DFT results

At the GGA-PBEsol level, Ni in Fm-3m (remark: doubtful) shows a direction-averaged ωp of 7.419 eV. As measured, it has a plasma energy of 4.88 eV (Drude fit by eye to infrared optical constants).

According to GGA-PBE, AlZr3 in Pm-3m has a direction-averaged ωp of 3.655 eV, a ρ × λ (directional average) of 14.90 10⁻¹⁶ Ω m², an isotropic Poisson ratio (VRH) of 0.265, a polycrystalline P-wave velocity of 5.417 km/s, an isotropic aggregate VS of 3.065 km/s and a θD from the mean sound velocity of 367.7 K.